When cubic CoPt3Al4 (space group Im-3m) is calculated with r2SCAN+SOC, the calculated energy band gap is 0.00 eV.
When tetragonal Cs2HgSnTe4 (space group I-42m) is calculated with PBEsol, the calculated energy band gap is 0.55 eV.
When orthorhombic Pd4Ag (space group Immm) is calculated with HISS, the calculated energy band gap is 0.00 eV.
When the (11-20) surface plane of trigonal SrTa2O6 (space group P-31m) (slab thickness = 10.6 Å) is calculated with HISS, the calculated energy band gap is 6.68 eV. Experiment gives bulk SrTa2O6 (phase not stated) a band gap of 4.4 eV (powder).
When a (100)-oriented film of Ir2CoNi (t ≈ 7 Å, outermost Co atoms replaced with Ru) is calculated with HSE06, the calculated energy band gap is 0.00 eV.
We ran HSE03 on a (10-11)-oriented film of Zr3O2 (t ≈ 12 Å, outermost Zr atoms replaced with Sn) and found that its calculated energy band gap is 0.00 eV.
When the (11-20) surface plane of hexagonal Mg4PtPdGe2 (space group P-6m2) (slab thickness = 10.9 Å) is calculated with LDA, the calculated energy band gap is 0.00 eV.
We ran r2SCAN+rVV10 on the (100) surface of TlFeS2 (space group C2/m) (15.1 Å film) (remark: not the ground state; doubtful) and found that its calculated energy band gap is 0.00 eV.
We ran HSE06 on the (001) surface of SrCa4Ag2 (space group P21/m) (8.2 Å film) and found that its calculated energy band gap is 0.00 eV.
When the (100) surface plane of orthorhombic In2AlN2As (space group Imm2) (slab thickness = 9.2 Å) is calculated with PBEsol, the calculated energy band gap is 0.51 eV.
We ran HSE06 on the (110) surface of In2AsSb (space group I-42d) (13.4 Å film) and found that its calculated energy band gap is 1.09 eV. As measured, InAs0.50Sb0.50 (alloy, zinc blende, F-43m) has a band gap of 0.11 eV (film, 5 K, magneto-infrared transmission).
When the (100) surface plane of tetragonal YAgSe2 (space group P-42_1m) (slab thickness = 13.2 Å) is calculated with HSE06, the calculated energy band gap is 2.26 eV.
When monoclinic ordered InSe0.625S0.375 (space group Cm) is calculated with rev-vdW-DF2, the calculated energy band gap is 0.31 eV.
We ran PBEsol on a (110) film of HfTiNbSn (about 12 Å thick, with Pb for the outermost Sn) and found that its calculated energy band gap is 0.00 eV.
We ran HSEsol on the (110) surface of Ir2CoZn (space group P4mm) (3.8 Å film) and found that its calculated energy band gap is 0.00 eV.
We ran HSE06 on monoclinic Cd2MnNbO6 (space group C2) (remark: not the ground state) and found that its calculated energy band gap is 2.89 eV.
When tetragonal Ta5W4Ru (space group P4/mmm) is calculated with HSE06, the calculated energy band gap is 0.00 eV.
We ran PBEsol on monoclinic Na3HoCl6 (space group P2_1/c) and found that its calculated energy band gap is 0.79 eV.
When the (100) surface of MoIr2Co (space group I4/mmm) (5.7 Å film) is calculated with PBEsol, the calculated energy band gap is 0.00 eV.
We ran HSE06 on monoclinic TaNi4Ga (space group C2/m) and found that its calculated energy band gap is 0.00 eV.
We ran HISS on the (100) surface plane of anti-Ruddlesden-Popper Na4OI2 (slab thickness = 6.9 Å) and found that its calculated energy band gap is 3.80 eV.
We ran PBEsol on the (110) surface plane of tetragonal Nb5Cu (space group P4/mmm) (slab thickness = 9.3 Å) and found that its calculated energy band gap is 0.00 eV.
We ran r2SCAN+rVV10 on triclinic ordered Hf0.5Ti0.5Cr3C2N2 (space group P-1) and found that its calculated energy band gap is 0.00 eV.
When the (10-10) surface plane of hexagonal Mg2IrAl3 (space group P6_3/mmc) (slab thickness = 13.6 Å) is calculated with HSE06, the calculated energy band gap is 0.00 eV.
We ran HSE06 on the (001) surface of Fe4Pd4Ni (space group I4/mmm) (7.2 Å film) and found that its calculated energy band gap is 0.00 eV.
When the (010) surface of Pd3CuZn (space group Cmcm) (8.3 Å film) is calculated with HSE12s, the calculated energy band gap is 0.00 eV.
When the (010) surface plane of monoclinic Al2O3 (space group P2_1/c) (slab thickness = 6.0 Å) is calculated with HSE06, the calculated energy band gap is 5.51 eV. As measured, bulk Al2O3 (phase not stated) has a band gap of 8.8 eV (direct).
We ran PBEsol on triclinic La2YIn3Se5S (space group P1) and found that its calculated energy band gap is 0.80 eV.
When Sn4SeS3C4N4F4 (space group Pm) is calculated with optPBE-vdW, the calculated energy band gap is 2.78 eV.
We ran HISS on the (001) surface of Sc2MoO6 (space group P42/mnm) (4.6 Å film) and found that its calculated energy band gap is 3.93 eV.
When orthorhombic SrMgAgAl2 (space group Imm2) is calculated with HSE06, the calculated energy band gap is 0.00 eV.
We ran HSE06 on monoclinic FeCu4Se3S (space group Cm) and found that its calculated energy band gap is 0.00 eV.